According to r²SCAN+D3(BJ), a (112̄0) slab of MgLuAlO₄ (magnesium lutetium aluminum oxide) in R3m, no. 160 (slab thickness = 6.7 Å) has a calculated lowest direct bandgap of 3.974 eV.
According to PBEsol, MoCoSi (molybdenum cobalt silicide) in F4̄3m, no. 216 has an electronic density of states near the Fermi level (within about 0.2 eV) of 1.416 states/eV per atom, an average Fermi velocity of 1.844 10⁵ m/s, a spin polarisation in the vicinity of the Fermi level of 29.18 %, a Voigt–Reuss–Hill shear modulus of 89.81 GPa, a Young's modulus E in the Hill approximation of 237.6 GPa and a C11 of 342.7 GPa.
According to PBEsol, intermetallic CoMn in Pm3̄m, no. 221 has an atomic volume of 11.1 Å^3/atom.
According to r²SCAN, Ba₂AuO₂Cl in R3̄m, no. 166 has a Voigt–Reuss–Hill shear modulus of 14.37 GPa, a Young's modulus E in the Hill approximation of 39.08 GPa, a C11 of 72.95 GPa, a C12 of 41.92 GPa, a C13 of 31.68 GPa and a C33 of 64.03 GPa.
At the BLYP level, CuPd5AuSn in Amm2 shows an electronic density of states near the Fermi level (within about 0.4 eV) of 0.473 states/eV per atom.
At the r²SCAN level, the Cu_Ni defect (site 1 of 2) in Ni₄ZnO₈ (nickel zinc oxide) in R3̄m, no. 166 (on 1 of 8 sublattice sites) (remark: not the ground state; doubtful) shows a unit-cell parameter a of 5.652 Å, a c of 14.75 Å, an average distance from the dopant site to its 6 nearest neighbors of 2.016 Å and a change in average atomic volume of 0.014 %.
At the LDA level, the neutral S_Se defect (site 2 of 4) in Sn₅S₆Se₄ in P3m1, no. 156 (supercell size: 45 atoms) shows a calculated largest energy gap near the Fermi level of 0.540 eV and a calculated highest occupied to lowest unoccupied eigenvalue gap of 0.540 eV. In the lab, undoped SnS1.2Se0.8 (alloy, P-3m1) shows an optical gap of 1.71 eV (300 K, piezoreflectance).
According to PET-OMAD-S (machine-learned potential), the neutral V_Zn defect (next to 6 Sc, 3 Zn and 2 Zr) in intermetallic Sc₂Zr₃Zn₂ in R3m, no. 160 (vs. pure elements, 28 atoms/cell) has a formation energy E_f of 1.68 eV.
At the PBEsol level, Sn2SbSe4 in Fdd2 shows an electronic density of states near the Fermi level (within about 0.4 eV) of 0.316 states/eV per atom.
At the r²SCAN level, the Zr_Hf defect (next to 1 C and 5 N) in Hf₂Ti₃CN₄ in I4mm, no. 107 (x_Zr = 25%) shows an electronic density of states near the Fermi level (within about 0.4 eV) of 0.357 states/eV per atom.
According to HSE06, Ga₄Al₃P₄As₃ in R3m, no. 160 has a calculated largest energy gap near the Fermi level of 1.946 eV and a calculated highest occupied to lowest unoccupied eigenvalue gap of 1.946 eV.
According to r²SCAN, Zr2NiGeSi in C2/m has an average bond length from Zr to its 8 closest atoms of 2.853 Å.
At the BLYP level, a (010) slab of Rb₂CaSn₂Se₄ (rubidium calcium tin selenide) in C2/m, no. 12 (slab thickness = 6.2 Å) (remark: doubtful: the cell's symmetry or starting geometry may have kept it from a lower structure) shows a calculated lowest direct bandgap of 1.716 eV.
At the MS1 level, the Pb_Ag defect in monoclinic silver(I) carbonate (on 1 of 12 sublattice sites) shows a calculated largest energy gap near the Fermi level of 0.830 eV and a calculated highest occupied to lowest unoccupied eigenvalue gap of 0.000 eV. Experimentally, undoped Ag2CO3 (monoclinic, P21/m) has a band gap of 2.5 eV.
According to PBEsol, the Re_Mn defect in intermetallic MnAu₂Al in P4/mmm, no. 123 (on 1 of 8 sublattice sites) (remark: not the ground state; doubtful) has a substitutional energy of 1.32 eV.
At the LDA level, a (100) slab of ZrCuGeAs in P4/nmm, no. 129 (slab thickness = 3.7 Å) shows a workfunction of 4.82 eV.
At the PET-OMAD-S (machine-learned potential) level, Cd3Hg2Se2Te3 in Cm shows a formation energy of -0.32 eV per atom.
According to r²SCAN, a (112̄0) slab of intermetallic MgZr₃Rh₄ in R3̄m, no. 166 (slab thickness = 6.8 Å) has an electronic density of states near the Fermi level (within about 0.2 eV) of 0.657 states/eV per atom.
At the HSE03 level, a (101̄0) slab of YPd₂Sb (yttrium palladium antimonide) in P6₃/mmc, no. 194 (slab thickness = 11.7 Å) shows an electronic density of states near the Fermi level (within about 0.2 eV) of 0.531 states/eV per atom.
According to PBEsol, a (100) slab of Rh₄Ni₃Ge (rhodium nickel germanide) in I4/mmm, no. 139 (slab thickness = 3.8 Å) has an electronic density of states near the Fermi level (within about 0.2 eV) of 1.518 states/eV per atom, a spin polarisation in the vicinity of the Fermi level of -42.95 % and a largest atomic spin magnetic moment of 0.853 μ_B.
According to r²SCAN+SOC, a (110) slab of CsUAuSe₃ (cesium uranium gold selenide) in Cmcm, no. 63 (slab thickness = 8.0 Å) has an E_vac − E_VBM of 4.50 eV.
According to PBEsol, the Sb_S defect in silver sulphite (Ag₂SO₃) in P2₁/c, no. 14 (on 1 of 8 sublattice sites) (remark: doubtful: the moment doesn't fit the electron count, so bands are partly filled on this k-mesh) has a net μ_spin per cell of 0.602 μ_B and a largest atomic spin magnetic moment of 0.070 μ_B.
At the HISS level, the (11-20) surface of Ga2Al3PAs4 in R3m (4.0 Å film) shows a calculated lowest direct bandgap of 3.053 eV.
According to CHGNet 0.3.0 (machine-learned potential), a (112̄0) slab of Th₂N₂S in P3̄m1, no. 164 (slab thickness = 4.0 Å) has a surface formation energy of 0.75 J/m^2.